Calculated properties

BEEF-vdW run on Ba2TiO4 [P21/c, no. 14] finished: volume per atom = 18.4 Å^3/atom [experiment: volume = 17.61 Å³/atom (diffraction)]
DFT-r2SCAN run on Ba2HgS5 [Pnma] finished: volume per atom = 28.1 Å^3/atom [experiment: volume = 27.67 Å³/atom (293 K, diffraction)]
AM05 run on o-SiP (remark: it relaxed far from the starting structure) finished: volume per atom = 34.1 Å^3/atom [experiment: volume = 20.64 Å³/atom (293 K, diffraction)]
optB88-vdW run on Lu5Ge3 [P63/mcm, no. 193] finished: volume per atom = 22.8 Å^3/atom